First-principles data

At the DFT-r2SCAN level, P substituting for S (next to 1 Zn) in Y4MgZnS8 [F-43m] (6.25% P) shows a M_tot per cell of 0.998 Bohr magnetons and a largest single-site spin moment (m_max) of 0.330 Bohr magnetons.
According to DFT-PBEsol, a neutral Si vacancy (V_Si) in silicon-II (supercell size: 32 atoms) has an average outward relaxation of the first-neighbor shell around the defect of 0.033 Å and a largest displacement of a host atom of 0.112 Å.
According to DFT-PBEsol, the (11-20) face of Rb2PdC2 [P-3m1] (t_film = 10.7 Å) has an electron affinity (EA) of 1.21 eV.
At the r2SCAN+D4 level, neutral interstitial Li (Li_i) in lithium cuprate [Immm] (supercell size: 25 atoms) shows a calculated largest spacing between adjacent energy levels near the Fermi level of 0.497 eV and a calculated occupied-unoccupied gap of 0.000 eV.
According to RPBE, a neutral Al vacancy (V_Al) in aluminum phosphide [Pa-3] (Al-rich limit, 32-atom supercell) (remark: doubtful: it includes the strain energy of another functional's geometry) has a formation energy of 3.51 eV.
At the rev-vdW-DF2 level, a sheet of TlInAl2Br8 [P-1] (2 layers) shows an ionization potential (IP) of 6.37 eV.
According to r2SCAN+rVV10, WMoC [Pnc2] has a near-Fermi-level density of states (DOS, window half-width ≈ 0.4 eV) of 0.503 states/eV per atom.
At the PBE+D3(BJ) level, a neutral Mo vacancy (V_Mo) (site 2 of 3) in Mo3ReS8 [Pmm2] (supercell size: 24 atoms, reference: pure elements) shows a formation energy of 4.68 eV.
At the SevenNet-0+D3(BJ) (machine-learned potential) level, W2MoS3Se3 [Cm] (remark: without LO-TO splitting) shows a highest phonon wavenumber at q = 0 (without LO–TO splitting) of 396 cm^-1.
According to HSE06@PBE, a sheet of WMoS2Se2 [Cm] (2 layers) has a calculated band-gap energy of 1.41 eV. Experiment gives WMoS2Se2 (alloy, P63/mmc) an optical gap of 1.74 eV (nanostructure, UV-Vis absorbance).
At the HSE06+D3(BJ)-ATM level, tetragonal silver gallium sulfide shows a calculated band-gap energy of 2.06 eV. Measurements on it find a band gap of 2.76 eV (298 K).
According to DFT-r2SCAN, the (100) face of orthorhombic perovskite sodium antimonate (t_film = 8.2 Å) has an ionization potential (IP) of 6.46 eV.
According to DFT-PBE, the (11-20) surface of BaNa2S2 [P-3m1] (6.8 Å film) has a calculated direct band gap of 2.018 eV.
At the PBEsol+D3 level, neutral K on the Rb site in KRbSn2O3 [R-3m, No. 166] (pure-element reservoirs, 28-atom supercell) (remark: doubtful: it includes the strain energy of another functional's geometry) shows a formation energy of -0.04 eV.
According to SevenNet-0+D3(BJ) (machine-learned potential), the (100) face of ferroelectric orthorhombic zirconia (t_film = 10.5 Å) (remark: doubtful: the cells may differ in a second way, such as a distortion that only some of them made, so their differences needn't come from the stated change) has a γ_surf of 1.48 J m-2. Experiment gives ZrO2 (amorphous) a mean surface energy of 0.5 J/m² (surface in air, drop solution calorimetry).
According to DFT-HSE06, a neutral Sn vacancy (V_Sn) in SnSi2CGe2 [P3m1] (supercell size: 24 atoms) (remark: doubtful: the moment doesn't fit the electron count, so bands are partly filled on this k-mesh) has a calculated occupied-unoccupied gap of 0.000 eV, a M_tot per cell of 1.5 Bohr magnetons and a largest single-site spin moment (m_max) of 0.192 Bohr magnetons.